Task: estimate the r2SCAN meta-GGA result for K<sub>4</sub>PtP<sub>2</sub> [No. 166].
Answer: lattice constant a 5.541 Å and lattice constant c 26.60 Å

Q: What does r2SCAN meta-GGA give for the Cl<sub>Se</sub> defect in Ag<sub>2</sub>HgSnS<sub>2</sub>Se<sub>2</sub> [No. 5] (1 in 8)?
A: The lattice constant a is 13.37 Å, the lattice constant b is 5.961 Å, the lattice constant c is 5.992 Å, the mean distance from the doped site to its 4 nearest neighbours is 3.032 Å and the change in volume per atom is 1.873 %.

Q: What does DFT (PBEsol) give for Mg<sub>4</sub>Sc<sub>5</sub>Ni [No. 123]?
A: The lattice constant a is 3.201 Å and the lattice constant c is 20.77 Å.

Q: What does r2SCAN meta-GGA give for MnCu<sub>3</sub>Al<sub>4</sub> [No. 123]?
A: The lattice constant a is 2.863 Å and the lattice constant c is 12.76 Å.

Q: What does DFT (PBEsol) give for orthorhombic tungsten diphosphide?
A: The lattice constant a is 3.147 Å, the lattice constant b is 11.14 Å and the lattice constant c is 4.957 Å.
Measurements on it find a = 3.168, b = 11.165, c = 4.975 Å (295 K, X-ray diffraction, on the paper's own axes).

Task: estimate the HSE06 hybrid DFT result for Cs<sub>2</sub>Tl<sub>3</sub>I<sub>5</sub> [No. 12].
Answer: lattice constant a 18.62 Å, lattice constant b 5.150 Å, lattice constant c 13.30 Å, density 4.875 g/cm³, mean distance to the nearest neighbour 3.561 Å and β of the conventional cell 126.0 °

Task: estimate the r2SCAN meta-GGA result for the Al<sub>Pt</sub> defect in Zr<sub>4</sub>PtAg [No. 123] (1 in 4).
Answer: lattice constant a 3.270 Å, lattice constant c 11.69 Å, mean distance from the doped site to its 8 nearest neighbours 2.947 Å and change in volume per atom 0.744 %

Q: What does r2SCAN meta-GGA give for the Sc<sub>Cu</sub> defect (site 2 of 2) in Cu<sub>3</sub>SbS<sub>4</sub> [No. 31] (1 in 12)?
A: The lattice constant a is 7.573 Å, the lattice constant b is 6.608 Å, the lattice constant c is 6.365 Å, the mean distance from the doped site to its 4 nearest neighbours is 2.462 Å and the change in volume per atom is 2.882 %.

Task: estimate the r2SCAN meta-GGA result for MoSi<sub>3</sub>C<sub>4</sub> [No. 25].
Answer: lattice constant a 3.048 Å, lattice constant b 6.365 Å and lattice constant c 4.537 Å

Q: What does DFT (PBEsol) give for In<sub>7</sub>Sn<sub>2</sub> [No. 162]?
A: The lattice constant a is 5.678 Å and the lattice constant c is 8.321 Å.

Task: estimate the r2SCAN meta-GGA result for Cs<sub>2</sub>Cd<sub>2</sub>AsBi [No. 99].
Answer: lattice constant a 4.873 Å and lattice constant c 8.963 Å

Q: What does r2SCAN meta-GGA give for Y<sub>3</sub>Pt<sub>12</sub>Ga [No. 123]?
A: The lattice constant a is 4.068 Å and the lattice constant c is 16.09 Å.

Task: estimate the DFT (PBEsol) result for Ba5Ta4O15 [P-3m1].
Answer: lattice constant a 5.763 Å and lattice constant c 11.76 Å
Experiment gives it a = 5.776, c = 11.82 Å (5H).

Task: estimate the DFT (PBEsol) result for the Ga<sub>Zn</sub> defect (3-fold site) in PrZn<sub>3</sub>P<sub>3</sub> [No. 194] (1 in 18).
Answer: lattice constant a 3.979 Å, lattice constant c 19.56 Å, mean distance from the doped site to its 3 nearest neighbours 2.299 Å and change in volume per atom 0.223 %

Q: What does r2SCAN meta-GGA give for In<sub>2</sub>Al<sub>3</sub>PSb<sub>4</sub> [No. 44]?
A: The lattice constant a is 4.369 Å, the lattice constant b is 4.370 Å and the lattice constant c is 30.93 Å.

Task: estimate the DFT (PBEsol) result for Pd<sub>5</sub>Te [No. 12].
Answer: lattice constant a 8.774 Å, lattice constant b 4.064 Å, lattice constant c 5.556 Å, density 11.74 g/cm³, mean distance to the nearest neighbour 2.735 Å and β of the conventional cell 109.6 °

Q: What does r2SCAN meta-GGA give for the Rh<sub>Si</sub> defect in hexagonal diamond silicon [No. 194] (1 in 36)?
A: The lattice constant a is 3.818 Å, the lattice constant c is 6.351 Å, the mean distance from the doped site to its 4 nearest neighbours is 2.313 Å and the change in volume per atom is -0.369 %.

Q: What does r2SCAN meta-GGA give for CrIr<sub>4</sub> [No. 87]?
A: The lattice constant a is 6.008 Å, the lattice constant c is 3.787 Å, the density is 19.94 g/cm³, the mean distance to the nearest neighbour is 2.644 Å and the shortest distance between two atoms is 2.639 Å.

Q: What does r2SCAN meta-GGA give for the Sn<sub>Ge</sub> defect in orthorhombic copper germanium selenide [No. 44] (1 in 5)?
A: The lattice constant a is 4.002 Å, the lattice constant b is 11.80 Å, the lattice constant c is 5.564 Å, the mean distance from the doped site to its 4 nearest neighbours is 2.597 Å and the change in volume per atom is 1.538 %.

Q: What does r2SCAN meta-GGA give for HfZrO4 [I41md]?
A: The lattice constant a is 7.178 Å and the lattice constant c is 10.43 Å.

Q: What does r2SCAN meta-GGA give for Te substituting for P (site 2 of 3) in In6N2P3Sb [Pm] (1 in 6)?
A: The lattice constant a is 5.740 Å, the lattice constant b is 4.083 Å, the lattice constant c is 12.27 Å, the mean distance from the doped site to its 4 nearest neighbours is 2.835 Å and the change in volume per atom is 3.531 %.

Task: estimate the r2SCAN meta-GGA result for Bi substituting for Zn in ZnInGeAs3 [Cm] (1 in 6).
Answer: lattice constant a 13.66 Å, lattice constant b 4.194 Å, lattice constant c 5.849 Å, mean distance from the doped site to its 4 nearest neighbours 2.827 Å and change in volume per atom 3.564 %

Task: estimate the r2SCAN meta-GGA result for the Cu<sub>Ni</sub> defect in ZrNiSi<sub>2</sub> [No. 63] (1 in 8).
Answer: lattice constant a 3.691 Å, lattice constant b 16.50 Å, lattice constant c 3.834 Å, mean distance from the doped site to its 5 nearest neighbours 2.323 Å and change in volume per atom 0.453 %

Q: What does HSE06 hybrid DFT give for Ge2N2O [Cmc21]?
A: The lattice constant a is 9.351 Å, the lattice constant b is 5.786 Å, the lattice constant c is 5.128 Å, the density is 4.532 g/cm³, the mean distance to the nearest neighbour is 1.778 Å and the mean distance from O to its 2 nearest neighbours is 1.751 Å.
Measurements on it find a = 9.312, b = 5.755, c = 5.105 Å (diffraction, on the paper's own axes).

Q: What does r2SCAN meta-GGA give for Sr<sub>3</sub>MgN [No. 221]?
A: The lattice constant a is 5.363 Å.

Q: What does HSE06 hybrid DFT give for Cs<sub>2</sub>SiH<sub>6</sub> [No. 164]?
A: The lattice constant a is 5.826 Å, the lattice constant c is 5.085 Å, the density is 3.332 g/cm³, the mean distance to the nearest neighbour is 1.912 Å and the shortest distance between two atoms is 1.611 Å.

Q: What does r2SCAN meta-GGA give for IrPd<sub>5</sub> [No. 187]?
A: The lattice constant a is 2.743 Å, the lattice constant c is 13.66 Å, the density is 13.52 g/cm³, the mean distance to the nearest neighbour is 2.732 Å and the shortest distance between two atoms is 2.721 Å.

Q: What does HSE06 hybrid DFT give for lutetium pyrosilicate [No. 14]?
A: The lattice constant a is 4.709 Å, the lattice constant b is 10.66 Å and the lattice constant c is 5.511 Å.

Task: estimate the r2SCAN meta-GGA result for the Cl<sub>Te</sub> defect (site 2 of 3) in a sheet of Ta<sub>2</sub>Te<sub>3</sub> (1 in 18).
Answer: lattice constant a 3.503 Å, lattice constant b 20.51 Å, height between the outermost atoms 4.880 Å, mean distance from the doped site to its 3 nearest neighbours 2.540 Å and change in area per atom -0.042 %

Task: estimate the r2SCAN meta-GGA result for Pt substituting for Ru (site 5 of 5) in RuIr [Cm] (1 in 15).
Answer: lattice constant a 16.58 Å, lattice constant b 2.723 Å, lattice constant c 6.412 Å, mean distance from the doped site to its 12 nearest neighbours 2.732 Å and change in volume per atom 0.458 %

Q: What does r2SCAN meta-GGA give for Ni<sub>7</sub>Ge [No. 225]?
A: The lattice constant a is 7.022 Å.

Q: What does DFT (PBEsol) give for ScAgV<sub>2</sub>O<sub>7</sub> [No. 5]?
A: The lattice constant a is 7.265 Å, the lattice constant b is 8.485 Å and the lattice constant c is 4.967 Å.